Calculated properties

[optB88-vdW] CdCl2-type cobalt(II) chloride: lattice constant a = 3.525 Å, lattice constant c = 17.102 Å [expt.: a = 3.544 Å (CdCl2 type)]
[optB88-vdW] AlOCl in Pmmn: lattice constant a = 3.169 Å, lattice constant b = 3.635 Å, lattice constant c = 7.817 Å [expt.: a = 3.61, b = 3.62, c = 7.67 Å (diffraction, on the paper's own axes)]
[B3LYP] Ba3Zr2S7 in P42/mnm: lattice constant a = 7.214 Å, lattice constant c = 25.670 Å [expt.: a = 7.079, c = 25.437 Å (n=2 Ruddlesden-Popper, with octahedral rotation, single crystal, single-crystal X-ray diffraction)]
[DFT-r2SCAN] cementite-type Pd₃Si: lattice constant a = 5.829 Å, lattice constant b = 7.549 Å, lattice constant c = 5.276 Å [expt.: a = 5.735, b = 7.555, c = 5.26 Å (diffraction, on the paper's own axes)]